Computed values

| Crystal | Space group | System | Theory | Result | lab value |
|---|---|---|---|---|---|
| Cl4MnNi | Cmmm | - | PBE | density 3.408 g/cm³; mean distance to the nearest neighbour 2.436 Å; lattice constant a 8.242 Å; lattice constant b 8.343 Å; lattice constant c 3.620 Å; mean distance from the Cl site to its 3 nearest neighbours 2.463 Å | - |
| GeSiO4 | P3 | P3 order with 62% unlike pairs | PBE | density 2.661 g/cm³; mean distance to the nearest neighbour 1.659 Å; lattice constant a 5.150 Å; lattice constant c 17.90 Å | - |
| ZrHf3Si2Ge2 | Pm | - | PBEsol | density 9.933 g/cm³; mean distance to the nearest neighbour 2.592 Å; lattice constant a 5.285 Å; lattice constant b 3.761 Å; lattice constant c 7.443 Å; β of the conventional cell 110.7 ° | - |
| C3Nb2Ta | P-6m2 | - | PBEsol | density 9.833 g/cm³; mean distance to the nearest neighbour 2.256 Å; lattice constant a 3.025 Å; lattice constant c 8.582 Å; mean distance from the C site to its 6 nearest neighbours 2.258 Å | - |
| N2OSiZr | Cm | - | PBE | density 3.714 g/cm³; mean distance to the nearest neighbour 1.788 Å; lattice constant a 5.546 Å; lattice constant b 9.906 Å; lattice constant c 5.392 Å; β of the conventional cell 99.65 ° | - |
| CCu6Te | P-6m2 | - | PBE | density 7.415 g/cm³; mean distance to the nearest neighbour 2.209 Å; lattice constant a 4.190 Å; lattice constant c 7.671 Å; mean distance from the Cu site to its first shell of neighbours 2.554 Å | - |
| Al3NPSb | Imm2 | - | PBE | density 3.604 g/cm³; mean distance to the nearest neighbour 2.228 Å; lattice constant a 3.673 Å; lattice constant b 3.861 Å; lattice constant c 16.09 Å; mean distance from the Al site to its first shell of neighbours 2.253 Å | - |
| MgIn2SnO6 | P-6m2 | - | PBEsol | density 6.141 g/cm³; mean distance to the nearest neighbour 2.032 Å; lattice constant a 3.533 Å; lattice constant c 11.72 Å; mean distance from the Mg site to its 3 nearest neighbours 2.031 Å | - |
| HfNbO8Ti2 | P2 | - | PBEsol | density 5.534 g/cm³; mean distance to the nearest neighbour 1.964 Å; lattice constant a 5.478 Å; lattice constant b 5.482 Å; lattice constant c 5.647 Å; β of the conventional cell 118.8 ° | - |
| hcp Ru | P6_3/mmc | - | LDA | density 12.79 g/cm³; mean distance to the nearest neighbour 2.617 Å; lattice constant a 2.678 Å; lattice constant c 4.224 Å; shortest distance from Ru to another atom 2.617 Å | density 12.2 g/cm³ (at STP), a = 2.706, c = 4.282 Å (polycrystal, X-ray diffraction) |
| Al2GaN4Y | P3m1 | - | PBE | density 4.393 g/cm³; mean distance to the nearest neighbour 1.959 Å; lattice constant a 3.294 Å; lattice constant c 10.81 Å; mean distance from the Y site to its 4 nearest neighbours 2.186 Å | - |
| SnBiInTe4 | R3m | - | rev-vdW-DF2 | density 6.903 g/cm³; mean distance to the nearest neighbour 3.066 Å; lattice constant a 4.399 Å; lattice constant c 41.02 Å; mean distance from the In site to its 6 nearest neighbours 3.062 Å | - |
| Cu2MnN2 | P-3m1 | - | PBEsol | density 7.417 g/cm³; mean distance to the nearest neighbour 2.019 Å; lattice constant a 2.854 Å; lattice constant c 6.664 Å; mean distance from the Cu site to its 3 nearest neighbours 2.094 Å | - |
| Ag2BaSb4Sc | P4mm | - | LDA | density 7.389 g/cm³; mean distance to the nearest neighbour 2.958 Å; lattice constant a 4.328 Å; lattice constant c 10.62 Å; mean distance from the Sc site to its 12 nearest neighbours 3.154 Å | - |
| BaO6SrTi2 | P4/mmm | - | PBEsol | density 5.681 g/cm³; mean distance to the nearest neighbour 2.119 Å; lattice constant a 3.935 Å; lattice constant c 7.866 Å; mean distance from the Ti site to its 6 nearest neighbours 1.967 Å | - |
| LaHgAl3 | I4mm | - | PBE | density 6.315 g/cm³; mean distance to the nearest neighbour 2.773 Å; lattice constant a 4.442 Å; lattice constant c 11.21 Å; mean distance from the Hg site to its 5 nearest neighbours 2.680 Å | - |
| Cl6KNb | F-43m | - | PBE+D3(BJ) | density 2.426 g/cm³; mean distance to the nearest neighbour 2.504 Å; lattice constant a 9.809 Å; shortest distance from Nb to another atom 2.366 Å | - |
| O3-LiNiO2 | - | - | PBEsol | density 4.915 g/cm³; mean distance to the nearest neighbour 1.985 Å; lattice constant a 2.858 Å; lattice constant c 13.99 Å; mean distance from the Ni site to its 6 nearest neighbours 1.946 Å | density 4.81 g/cm³ (rhombohedral CsCl2I type), a = 2.878, c = 14.19 Å (α-NaFeO2 type) |
| Cd4HgSe5 | P3m1 | - | PBEsol | density 6.105 g/cm³; mean distance to the nearest neighbour 2.642 Å; lattice constant a 4.317 Å; lattice constant c 35.23 Å; mean distance from the Se site to its 4 nearest neighbours 2.643 Å | - |
| zinc-blende TeZn | - | +2% biaxial strain in the (001) plane | PBEsol | density 5.655 g/cm³; mean distance to the nearest neighbour 2.641 Å; shortest distance from Te to its first shell of neighbours 2.641 Å; longest distance from Te to its first shell of neighbours 2.641 Å; strain normal to the (001) plane -2.329 % | unstrained TeZn (zincblende, F-43m): density 5.7 g/cm³ |
| MgO6Sn2Zn | Pmc2_1 | - | PBE | density 6.145 g/cm³; mean distance to the nearest neighbour 2.046 Å; lattice constant a 7.889 Å; lattice constant b 5.350 Å; lattice constant c 5.418 Å; mean distance from the Sn site to its 6 nearest neighbours 2.099 Å | - |
| S8TiVW2 | Pmm2 | - | PBE+D3(BJ) | density 5.763 g/cm³; mean distance to the nearest neighbour 2.380 Å; lattice constant a 3.171 Å; lattice constant b 11.86 Å; lattice constant c 5.540 Å; mean distance from the Ti site to its 6 nearest neighbours 2.412 Å | - |
| AlCu2InO4 | P-3m1 | - | PBEsol | density 5.875 g/cm³; mean distance to the nearest neighbour 1.893 Å; lattice constant a 3.069 Å; lattice constant c 11.54 Å; mean distance from the In site to its 6 nearest neighbours 2.133 Å | - |
| SiTa | Cmmm | - | PBE | density 10.96 g/cm³; mean distance to the nearest neighbour 2.597 Å; lattice constant a 3.561 Å; lattice constant b 4.702 Å; lattice constant c 3.782 Å; mean distance from the Ta site to its 12 nearest neighbours 2.854 Å | - |
| Ge6PbSi5 | P3m1 | - | r²SCAN | density 4.768 g/cm³; mean distance to the nearest neighbour 2.430 Å; lattice constant a 3.973 Å; lattice constant c 19.96 Å; mean distance from the Pb site to its 4 nearest neighbours 2.640 Å | - |
| HfO9Pb3Sn2 | Cmmm | - | LDA | density 9.809 g/cm³; mean distance to the nearest neighbour 2.162 Å; lattice constant a 5.722 Å; lattice constant b 17.20 Å; lattice constant c 4.066 Å; mean distance from the Sn site to its 6 nearest neighbours 2.025 Å | - |
| fluorite-type SiO2 | Fm-3m | - | LDA | density 4.323 g/cm³; mean distance to the nearest neighbour 1.957 Å; lattice constant a 4.519 Å; shortest distance from Si to another atom 1.957 Å | SiO2 (phase not stated): density 2.65 g/cm³ (crystalline) |
| L12 AuCu3 | Pm-3m | +2% uniaxial strain along [001] | PBEsol | density 12.51 g/cm³; mean distance to the nearest neighbour 2.606 Å; shortest distance from Au to its first shell of neighbours 2.606 Å; longest distance from Au to its first shell of neighbours 2.642 Å; mean transverse strain -0.770 % | - |
| cubic perovskite AlLaO3 | - | -1.5% biaxial strain in the (001) plane | PBEsol | density 6.726 g/cm³; mean distance to the nearest neighbour 2.023 Å; shortest distance from O to its first shell of neighbours 1.859 Å; longest distance from O to its first shell of neighbours 1.909 Å; strain normal to the (001) plane 1.124 % | unstrained AlLaO3 (perovskite, R-3c): density 6.532 g/cm³ (from unit-cell volume) |
| CHfNNb | P4/mmm | - | PBE | density 10.71 g/cm³; mean distance to the nearest neighbour 2.250 Å; lattice constant a 3.182 Å; lattice constant c 4.553 Å; mean distance from the Hf site to its 6 nearest neighbours 2.259 Å | - |
| AsBeMg2P | P3m1 | - | PBE | density 3.017 g/cm³; mean distance to the nearest neighbour 2.501 Å; lattice constant a 3.980 Å; lattice constant c 6.562 Å; mean distance from the Be site to its 4 nearest neighbours 2.462 Å | - |
| O6PtSeSr2 | I4/m | - | PBE | density 6.986 g/cm³; mean distance to the nearest neighbour 2.128 Å; lattice constant a 5.611 Å; lattice constant c 8.232 Å; mean distance from the Se site to its 6 nearest neighbours 2.009 Å | - |